With DFT (PBEsol), we obtain for Sc3Ti2GaCo6 (Immm, no. 71) a B0 of 153 GPa.

Calculations on Ta2NbIr (P4/mmm, no. 123) with PBEsol+DMFT yield a maximum long-time d-shell magnetic moment in the paramagnetic phase of 0.104 μB, a largest unscreened (instantaneous) d-shell local moment of 1.697 μB and a quasiparticle mass enhancement of 1.033.

As measured, Zn0.75Mg0.25S (alloy, P63mc) has a band gap of 3.95 eV (film, 300 K, optical transmission). With HSE06 hybrid DFT, we obtain for MgZn3S4 (P-43m, no. 215) (under biaxial strain of -4.5% in the (001) plane) a calculated direct band gap of 3.598 eV.

Calculations on SnGeTe2 (Pm, no. 6) with r2SCAN+rVV10 yield a DOS near EF (about ±0.4 eV) of 0.120 states/eV per atom, a maximum phonon frequency at Γ (simulation cell) of 196.6 cm-1 and a mixing energy relative to GeTe and SnTe in the P3m1 structure of 8.263 meV atom⁻¹.

With MACE-MPA-0 (machine-learned potential), we obtain for MgCd4S3Te2 (R3m, no. 160) (remark: without LO-TO splitting) a maximum zone-center phonon frequency (no LO-TO splitting) of 262 cm-1.

With r2SCAN meta-GGA, we obtain for TaIrRhZn (I-4m2, no. 119) (-0.75% strain applied along the [001] axis) a calculated energy band gap of 0.00 eV.

With MACE-MPA-0 (machine-learned potential), we obtain for AlHf4N4 (I4/m, no. 87) (pressurized to 16 GPa) (remark: without LO-TO splitting) a maximum zone-center phonon frequency (no LO-TO splitting) of 540 cm-1.

With mTASK, we obtain for Ga3VO7 (R3m) (+1% biaxial strain in the (11-20) plane) a calculated energy band gap of 4.27 eV.

With DFT (PBEsol), we obtain for ordered chalcopyrite zinc tin phosphide (+1.6% strain applied along the [001] axis) a frequency of the lowest Γ-point optical mode (negative values denote imaginary frequencies) of 80.29 cm-1.

Calculations on face-centered tetragonal indium (uniaxial ε_[001] = +2%, ε⊥ = 0) with PBEsol+D3(BJ) (remark: doubtful: the k-mesh, or the interpolation on it, may be too coarse) yield an E_strain of 1.927 meV atom⁻¹ and a tension-positive uniaxial stress of 1.092 GPa.

When unstrained SnS2 (hexagonal, P-3m1) is measured, the band gap is 2.3 eV. With HSE06 hybrid DFT, we obtain for tin(IV) sulfide (Pnnm, no. 58) (using the PbS2 cell parameters) a calculated energy band gap of 0.86 eV.

Experiment gives Mg2Si (Fm-3m) a volume of 21.22 Å³/atom (diffraction). Calculations on magnesium silicide (Fm-3m, no. 225) with r2SCAN+D3(BJ) yield a mean atomic volume of 20.9 Å³ per atom.

With r2SCAN meta-GGA, we obtain for MgLaPd2Ge (I-4m2, no. 119) a phonon-limited basal-plane resistivity at 300 K of 53.03 μΩ·cm, a 300 K lattice-scattering resistivity along c of 127.9 μΩ·cm, a λep of 0.994 and an electron mean free path at 300 K of 2.310 nm.

With r2SCAN meta-GGA, we obtain for Sr3Sc2O5S (P4/mmm, no. 123) (under biaxial strain of +0.75% in the (001) plane) a mean atomic volume of 16.4 Å³ per atom.

Calculations on Ce3GaO (Pm-3m, no. 221) with HSE06 hybrid DFT (remark: doubtful) yield a mean atomic volume of 24.0 Å³ per atom.

Calculations on Be2SSe (I-42d, no. 122) (pressurized to 16 GPa) with PBEsol+D3(BJ)-ATM yield an average electronic part of the relative permittivity of 6.039, a long-wavelength index of refraction (isotropic average) of 2.458 and a ne − no of 0.001.

Calculations on PbGe3Si (Imm2) with DFT-LDA yield a mean atomic volume of 25.1 Å³ per atom.

With SevenNet-l3i5 (machine-learned potential), we obtain for CuPdSn8 (C222, no. 21) a frequency of the lowest Γ-point optical mode (negative values denote imaginary frequencies) of 30.15 cm-1.

Calculations on Y2Ni2Ga (Immm, no. 71) (under biaxial strain of +1.5% in the (001) plane, other dimensions fixed) with PET-OMat-S (machine-learned potential) yield an E_strain of 5.203 meV atom⁻¹ and a mean in-plane stress (negative in compression) of 2.862 GPa.

Calculations on magnesium metavanadate (C2/m, no. 12) (pressurized to 16 GPa) with DD-r2SCANH yield a calculated energy band gap of 4.18 eV.

With MS-B86bl, we obtain for HfTaB2 (Amm2, no. 38) a formation energy of -0.77 eV per atom.

With HSE12s, we obtain for CaLa3 (P-6m2, no. 187) (using the CaY3 cell parameters) (remark: doubtful) an average band velocity magnitude at EF of 2.299 10⁵ m/s.

Calculations on trichloroborane (P6_3/m, no. 176) (pressurized to 1 GPa) with HSE06+BSE yield an Eb (lowest direct exciton) of 3.134 eV, a lowest optically allowed excitonic transition energy of 4.879 eV and a RI at 589 nm (incl. excitons) of 1.782.

With HSE06 hybrid DFT, we obtain for MgVO3 (Cmcm, no. 63) (under biaxial strain of +0.8% in the (100) plane) a cell parameter a of 5.237 angstrom, a lattice parameter b of 10.16 angstrom, a c lattice constant of 5.259 angstrom, a ρ of 2.926 g/cc, an avg. NN distance rNN of 1.824 angstrom and a minimum distance from V to its nearest neighbors of 1.636 angstrom.